Simulation summary

Compound & Space group & Case & Functional & Result & experiment \\
\hline
C$_{2}$H$_{7}$N$_{3}$S$_{2}$ & #2 & under an applied pressure of 2 GPa & HSE06+D3(BJ) & computed band gap E$_{g}$ 2.38 eV & - \\
Hf$_{3}$Rh$_{2}$AuAl$_{3}$ & #189 & - & r2SCAN & electronic DOS in a window of about ±0.2 eV centered on the Fermi energy 0.271 states/eV per atom & - \\
beta-CuCNS & #186 & uniaxial strain ε = -3% along [11$\bar{2}$0] & HSE06 & lattice parameter a 3.906 Å; c-axis lattice parameter 10.96 Å; ρ$_{calc}$ 2.855 g/cm^3; average nearest-neighbor distance ⟨d$_{NN}$⟩ 1.475 Å; minimum first-shell coordination distance d$_{min}$ of C 1.161 Å; longest C–neighbour distance in the first coordination sphere 1.161 Å & unstrained CuCNS (P63mc): a = 3.85, c = 10.938 Å; unstrained CuCNS (orthorhombic, Pbca): density 2.98 g/cm³ \\
Ta$_{2}$NbS$_{6}$ & #162 & constrained to the Ta$_{2}$CrS$_{6}$ lattice & PBEsol+DMFT & long-time d-shell moment in the paramagnet (maximum over sites) 0.196 μB; maximum instantaneous local moment of a d shell 1.690 μB; m*/m$_{band}$ 1.065 & - \\
rock-salt SrO & #225 & ε$_{biax}$ = +3% in the (110) plane & TASK & CBM effective mass 0.55 mₑ & unstrained SrO (Fm-3m): electron mass 0.77 m_e (polaron, Hall mobility) \\
AuCu3-type PuAl$_{3}$ & - & ε$_{biax}$ = +4.5% in the (001) plane & rVV10 & computed band gap E$_{g}$ 0.00 eV & - \\
AuAg$_{4}$ & #71 & - & EAM (force field) & arithmetic mean of the Voigt and Reuss shear moduli 32.55 GPa; aggregate Young's modulus Y (VRH) 88.81 GPa; ν$_{VRH}$ 0.364; v$_{L}$ (polycrystal) 3.514 km/s; transverse wave speed c$_{T}$ in a polycrystalline solid 1.624 km/s; elastic-constant Debye temperature T$_{D}$ 212.2 K & - \\
L10 FePt & P4/mmm & - & LDA & electronic DOS in a window of about ±0.2 eV centered on the Fermi energy 0.766 states/eV per atom; Fermi velocity averaged over the Fermi surface 4.354 10⁵ m/s; spin polarization around the Fermi energy -13.73 %; max. atomic spin moment m$_{s}$ 2.694 μB & ordered moment 2.8 μB (for Fe, by neutron diffraction, on a bulk sample) \\
Y$_{4}$FeNi$_{3}$ & #139 & - & SevenNet-l3i5 (machine-learned potential) & formation energy per atom -0.24 eV/atom & - \\
PdAs$_{2}$O$_{6}$ & #162 & ε$_{biax}$ = -0.5% in the (10$\bar{1}$0) plane & PET-MAD-S 1.6 (machine-learned potential) & strain energy 0.352 meV atom⁻¹; average in-plane stress (tensile positive) -1.117 GPa & - \\
Ba$_{2}$Ag$_{4}$InSi$_{3}$ & #115 & - & LDA & electronic DOS in a window of about ±0.2 eV centered on the Fermi energy 0.475 states/eV per atom & - \\
TaPt$_{2}$Se$_{3}$Te$_{3}$ & #8 & under an applied pressure of 8 GPa & HSE06+D3(BJ) & electronic DOS in a window of about ±0.2 eV centered on the Fermi energy 0.392 states/eV per atom & - \\
Ga3Al3P4Sb2 & P3m1 & on the lattice of Ga3Al3P4As2 & r2SCAN & bulk elastic modulus 104 GPa & - \\
Al$_{2}$S$_{2}$Se & #109 & - & HSE06 & computed minimum direct band gap 3.904 eV & - \\
Pd$_{10}$Au$_{2}$In$_{3}$Bi & #47 & - & MACE-MPA-0 (machine-learned potential) & V/N 17.2 Å3/atom & - \\
PtCo$_{3}$Al$_{4}$ & #229 & - & OFR2 & electronic DOS in a window of about ±0.2 eV centered on the Fermi energy 0.357 states/eV per atom; spin polarization around the Fermi energy 56.69 %; max. atomic spin moment m$_{s}$ 0.609 μB & - \\